cubic sodium hydride (NaH) [Fm-3m]; DFT-PBEsol; average volume per atom: 14 Å³/atom [lab value: volume 14.53 Å³/atom (diffraction)]
trigonal selenium; PBE0; average volume per atom: 33 Å³/atom [lab value: volume 26.10 Å³/atom (diffraction)]
rhombohedral Ce15B8N25 [R-3c]; HSEsol; average volume per atom: 12 Å³/atom [lab value: volume 13.38 Å³/atom (diffraction)]
ferberite (iron(II) tungstate) [P2/c]; r²SCANh; average volume per atom: 11 Å³/atom [lab value: volume 11.66 Å³/atom (diffraction)]